Computed values

revPBE run on FeSi-type MnSi finished: computed band gap Eg = 0.00 eV [experimental value: band gap = 0 eV (a metal, no gap)]
DFT-PBEsol run on Fe2Co3Ni3 (P4mm) finished: net magnetic moment μ = 1.49 μB/atom
DFT-r2SCAN run on Ba3AsPO8 (R3m), +3% uniaxial strain along [0001] finished: electron band mass = 0.52 m_0
HSE06@PBE run on GaPO4 (I-4) finished: computed direct band gap = 6.743 eV [experimental value: GaPO4 (P3121): band gap = 7.1 eV]
GW (G0W0@PBE) run on α-GeSe, -0.75% uniaxial strain along [001] finished: computed direct band gap = 1.159 eV [experimental value: unstrained GeSe (Pnma): smallest direct gap = 1.15 eV (single crystal, room-temperature absorption)]
DFT-PBE run on TaTi3Si4 (Pmmm), +4.5% biaxial strain in the (001) plane, other dimensions held finished: D(E) averaged from about 0.2 eV below to about 0.2 eV above EF = 0.648 states/eV per atom
PET-MAD-S 1.6 (machine-learned potential) run on In4Ga2P3As3 (Cm) (remark: without LO-TO splitting) finished: ω_max(Γ) = 328 cm^-1
DFT-r2SCAN run on half-Heusler YPdBi (F-43m) finished: Voigt–Reuss–Hill shear modulus = 41.51 GPa, Hill Young's modulus EH = 107.2 GPa, C11 = 137.4 GPa, C12 = 59.92 GPa, C44 = 43.46 GPa, Poisson's ratio (Voigt–Reuss–Hill average) = 0.292